lanthanum zirconate (Fd-3m) was studied in r²SCAN, where its incompressibility equals 170 GPa. When La2Zr2O7 (Fd-3m) is measured, the bulk modulus is 168 GPa (powder, synchrotron XRD in a diamond anvil cell). Within r²SCAN, CoGe2 (Cmce) is found to have an incompressibility of 145 GPa. Mn4Fe3Al (R-3m) was studied in r²SCAN, where its incompressibility equals 73 GPa. Within r²SCAN+rVV10, CaI2·2H2O (C2/m) is found to have an incompressibility of 15 GPa.